With GW (G₀W₀@HSE06), we obtain for Cs2KYBr6 (Fm-3m) (+3.6% biaxial strain in the (001) plane) a calculated smallest direct gap of 6.854 eV.
With PBEsol, we obtain for cubic SrCd5 (F-43m) an energy of formation of -0.15 eV/atom.
Calculations on cubic Si (Pm-3m) with PET-OMAD-S (machine-learned potential) yield a volume of 15.8 Å³/atom. As measured, Si (Fd-3m) has a volume of 20.02 Å³/atom (300 K, diffraction).
Calculations on rhombohedral Ag2Ga2S3Se (R3m) with r2SCAN+D3(BJ) yield an energy of formation of -0.18 eV/atom.
With r²SCAN, we obtain for rhombohedral perovskite LaCoO3 ((0001) in-plane biaxial strain of +1%, no out-of-plane cell relaxation) an energy relative to the unstrained cell of 2.897 meV/atom and a mean in-plane stress, positive in tension of 4.543 GPa.
Calculations on CsCl-type InSe with PET-MAD-S 1.6 (machine-learned potential) yield a volume of 23.3 Å³/atom.
With r²SCAN, we obtain for fcc Ru (under biaxial strain of +0.5% in the (111) plane) a density of states within about 0.2 eV of the Fermi level of 1.046 states/eV per atom, a mean Fermi velocity of 7.030 10⁵ m/s, an energy relative to the unstrained cell of 1.520 meV/atom and a mean in-plane stress, positive in tension of 3.558 GPa.
Calculations on monoclinic Si5Se5S (Cm) with LDA yield a volume of 19.9 Å³/atom.
Calculations on orthorhombic Cu4Mg2SiGeS8 (Amm2) with LDA yield a mean electron mass of 0.26 m_e.
Calculations on cubic ordered V3Sn0.5Ge0.5 (Pm-3) with SevenNet-0 (machine-learned potential) yield a longitudinal speed of sound in a polycrystal of 5.639 km/s, a transverse speed of sound in a polycrystal of 2.602 km/s and an elastic Debye temperature of 358.5 K.
With HSE06, we obtain for tetragonal LaCuOS (P4/nmm) (lattice parameters set to LaCuOSe values) a mean electron mass of 0.34 m_e.
With PBEsol+DMFT, we obtain for monoclinic FeCd2SeTe2 (C2/m) a largest lasting moment of a d shell in the paramagnet of 2.526 μB and a largest instantaneous moment of a d shell of 2.669 μB.